crystal; symmetry; case; measured; theory; remark; result
SrMgZn2F8 (strontium magnesium zinc fluoride); Cmmm; -; -; DFT (PBEsol); -; bulk elastic modulus 90 GPa
SiP; C2/m; +3% uniaxial strain along [010]; -; r2SCAN+D4; -; "strain energy 8.763 meV per atom; uniaxial tensile stress (negative in compression) 4.432 GPa"
Cs2ZrBr3Cl3; P1; -; -; HSE06 hybrid DFT; doubtful: it includes the strain energy of another functional's geometry; formation energy referenced to the P-3m1 phases of Cs2ZrCl6 and Cs2ZrBr6 2.949 meV per atom
Hf-Zr compound HfZr4; Immm; -1% biaxial strain in the (010) plane; -; HSE06 hybrid DFT; -; theoretical energy gap 0.00 eV
MgHgS2; Cm; -; -; r2SCAN meta-GGA; -; electron effective mass 0.20 m_0
In3BAs4; Pmm2; -; -; MS0; -; mean atomic volume 24.2 Å³/atom
alpha-Sn; Fd-3m; -1% biaxial strain in the (111) plane; unstrained Sn (Fd-3m): volume 34.19 Å³/atom (diffraction); PET-MAD-S 1.6 (machine-learned potential); -; mean atomic volume 35.2 Å³/atom
BaInGeH; P3m1; -; -; LAK; -; electron effective mass 0.06 m_0